First-principles data

Task: estimate the DFT (r2SCAN) result for In2Al2As3Bi [R3m].
Answer: computed bandgap energy 0.00 eV

Q: What does HSE12 give for PtCu3 [Pm-3m]?
A: The computed bandgap energy is 0.00 eV.
Measurements on it find a band gap of 0 eV (ordered L1_2, metallic, no gap).

Task: estimate the TASK result for In6As5Sb [P-4m2].
Answer: computed bandgap energy 0.40 eV

Q: What does DD-r2SCANH give for CuPbAsO4 [P-1] (ε_biax = +1.5% in the (001) plane)?
A: The computed bandgap energy is 4.05 eV.

Task: estimate the LAK result for PtAuAl4 [P4/mmm].
Answer: computed bandgap energy 0.00 eV

Task: estimate the DFT (PBEsol) result for beta-Cu2HgI4 (+3% [001] uniaxial strain).
Answer: computed bandgap energy 0.55 eV
Experimentally, Cu2HgI4 (I-42m) has a band gap of 1.96 eV (film, optical measurement).

Task: estimate the DD-r2SCANH result for CaCu2O4 [Pmna].
Answer: computed bandgap energy 2.59 eV

Task: estimate the sX-LDA result for cubic BaFeO3 [Pm-3m] (at 3 GPa).
Answer: computed bandgap energy 0.00 eV

Q: What does hybrid DFT (HSE06) give for HfIr2In [I4/mmm]?
A: The computed bandgap energy is 0.00 eV.

Task: estimate the HSEsol result for Y3InN [Pm-3m].
Answer: computed bandgap energy 0.00 eV

Q: What does HSE12s give for TiNb2Ru3 [P4/mmm]?
A: The computed bandgap energy is 0.00 eV.

Task: estimate the DFT-LDA result for MgAl2Se4 [R-3m].
Answer: computed bandgap energy 1.00 eV

Task: estimate the DFT-LDA result for YScInN3 [P3m1] ((0001) in-plane biaxial strain of -3%, no out-of-plane cell relaxation).
Answer: computed bandgap energy 0.85 eV

Q: What does DFT (PBEsol) give for Sc2HfSe4 [Cmmm] (cell parameters taken from Sc2HfS4)?
A: The computed bandgap energy is 0.00 eV.

Q: What does optB86b-vdW give for TaNbCo4Al6 [I4/mmm]?
A: The computed bandgap energy is 0.00 eV.

Q: What does M06 give for ZnCd3Hg2Se4Te2 [Cm]?
A: The computed bandgap energy is 0.61 eV.